Q: What does HSE06 hybrid DFT give for Ra2CdBi2 [Ibam]?
A: The calculated least direct gap is 0.60 eV.

Q: What does DFT (PBE) give for the Ti-Ta-Nb compound Ti3TaNb6 [No. 99]?
A: The bulk modulus is 149 GPa.

When SrCaSiO4 (Pna21) is measured, the volume is 13.21 Å³/atom (diffraction).
Task: estimate the r2SCAN meta-GGA result for SrCaSiO4 (calcium strontium orthosilicate) [No. 62].
Answer: volume 14.6 Å³ per atom

Q: What does HSE06 hybrid DFT give for Rb2NaAlBr6 [Fm-3m]?
A: The calculated band gap is 3.84 eV.

Task: estimate the r2SCAN meta-GGA result for MgZrF6 [Cmcm].
Answer: volume 17.3 Å³ per atom

Task: estimate the HSE06 hybrid DFT result for LiCa2SiN3 [C2/m].
Answer: energy of formation -1.07 eV per atom

Q: What does r2SCAN+rVV10 give for TlBiGe3Te5 [No. 160]?
A: The density is 7.07 g/cm³, the energy above competing phases is 35 meV/atom and the cohesive energy is 3.10 eV/atom.

Q: What does r2SCAN+U give for lithium magnesium cobalt oxide (Li3MgCo4O8) [No. 166] (remark: the magnetic order is undecided)?
A: The net moment is 0.19 μB per atom.

Q: What does r2SCAN+U, with Eu²⁺ and U = 5 eV give for EuO (europium monoxide) [No. 194]?
A: The position of the lowest empty 4f level by r2SCAN+U is 11.9 eV and the position of the highest filled 4f level by r2SCAN+U is 1.9 eV.

Q: What does r2SCAN meta-GGA give for BaSr3S4 [I4/mmm]?
A: The net moment is 0.00 μB per atom.

Q: What does r2SCAN meta-GGA give for the U-Pt compound U2Pt [No. 62]?
A: The largest atomic moment is 1.42 μB, the magnetisation is 0.00 T, the size of the spin polarisation at Fermi level is 0.0 % and the lead of parallel spins over the best other order is -43 meV per magnetic atom.

Task: estimate the r2SCAN meta-GGA result for beryllium nickel fluoride (BeNi2F6) [No. 136].
Answer: net moment 0.00 μB per atom

Q: What does HSE06 hybrid DFT give for lithium yttrium germanide (LiYGe) [No. 62] (no spin)?
A: The energy of formation is -0.81 eV per atom.

Task: estimate the HSEsol result for Ba2AsCl [R-3m].
Answer: calculated band gap 1.68 eV

Task: estimate the derived from a Pourbaix diagram (r2SCAN+U, with tabulated energies of ions and oxides) result for NiAs2O6 [No. 162].
Answer: largest driving force per Ni atom to decompose in water at pH 0 from 1.23 to 1.8 V 1.14 eV

As measured, CsYSiS4 (orthorhombic) has a density of 3.389 g/cm³ (calculated from X-ray cell).
Q: What does HSEsol give for CsYSiS4 [P212121]?
A: The calculated least direct gap is 3.89 eV, the density is 3.42 g/cm³ and the energy above competing phases is -45 meV/atom.

Task: estimate the r2SCAN meta-GGA result for CuCrO4 [Cmcm].
Answer: spin polarisation of a current along its best direction 0.0 %, largest altermagnetic splitting 0.00 eV, mean altermagnetic splitting 0.000 eV and lead of the best altermagnetic order over the best other -1.9 meV per magnetic atom

Q: What does r2SCAN+U give for chromium vanadium molybdenum oxide (CrVMoO6) [No. 65]?
A: The largest atomic moment is 2.38 μB, the magnetisation is 0.63 T and the lead of parallel spins over the best other order is 9 meV per magnetic atom.

Q: What does PBEsol+DMFT at 600 K with a fixed double counting give for barium titanium oxide (Ba2TiO3) [No. 71] (double counting: fixed, kelvin: 600)?
A: The magnetic ions' share of the states at the poorer edge of the gap by DMFT, taken as 0 if there is no gap or a wide band sets it is 0.0 %.

Task: estimate the r2SCAN meta-GGA result for lanthanum rhodium germanide (LaRh4Ge) [No. 187].
Answer: density 9.87 g/cm³, energy above competing phases 86 meV/atom, cohesive energy 5.48 eV/atom and states at Fermi level 0.73 per eV per atom

Q: What does HSE06 hybrid DFT give for Cs2Tl3I7 [Amm2]?
A: The calculated least direct gap is 1.02 eV.

When MgCd (Pmma) is measured, the volume is 21.31 Å³/atom (diffraction).
Task: estimate the r2SCAN meta-GGA result for MgCd [Pmmn] (no spin).
Answer: volume 21.3 Å³ per atom

Task: estimate the HSE06 hybrid DFT result for KAgTe2 [I4/mmm].
Answer: calculated band gap 0.00 eV

Task: estimate the r2SCAN meta-GGA result for Li3Ni2SbO6 [No. 12].
Answer: energy of formation -1.76 eV per atom

Q: What does HSE06+D3 give for KSbS2 [No. 9]?
A: The volume is 26.1 Å³ per atom.

Task: estimate the DFT (PBE) result for the Ni-Ga-Al-Sn compound Ni2GaAlSn [No. 156].
Answer: density 7.17 g/cm³, energy above competing phases 65 meV/atom, cohesive energy 4.11 eV/atom and states at Fermi level 0.24 per eV per atom

Task: estimate the DFT (PBE) result for Rb4Au3I7 [C2/m].
Answer: net moment 0.00 μB per atom

Q: What does r2SCAN+rVV10 give for LaPdBi [F-43m]?
A: The net moment is 0.00 μB per atom.

Task: estimate the r2SCAN meta-GGA result for ScPt4Al [P4/mmm].
Answer: energy above competing phases -26 meV/atom and states at Fermi level 0.18 per eV per atom

Q: What does HSE06 hybrid DFT give for lithium calcium fluoride (LiCaF3) [No. 63]?
A: The calculated least direct gap is 10.43 eV.

Task: estimate the r2SCANh result for radium gallium niobium oxide (Ra2GaNbO6) [No. 225].
Answer: calculated least direct gap 4.61 eV, density 8.71 g/cm³ and energy above competing phases 42 meV/atom

Q: What does HSE06 hybrid DFT give for Lu2AuO2F3 [No. 166]?
A: The volume is 14.9 Å³ per atom.